Rb2PbO2 [P212121] was studied in MACE-MPA-0 (machine-learned potential), where its volume per atom equals 26.3 Å^3/atom. BiAlO3 [R3m] (+0.5% biaxial strain in the (0001) plane) was studied in PET-OMat-S (machine-learned potential), where its volume per atom equals 11.6 Å^3/atom. In the lab, CsCdBr3 (P63/mmc) shows an optical gap of 4.1 eV (experimental value quoted from earlier work). hexagonal cesium cadmium bromide [P6$_3$/mmc, no. 194] was studied in DFT (r2SCAN), where its calculated electronic band gap equals 3.41 eV. rhombohedral CrMn$_3$Ge$_4$ [R3, no. 146] was studied in PET-OMat-S (machine-learned potential), where its formation energy from the elements equals -0.12 eV/atom.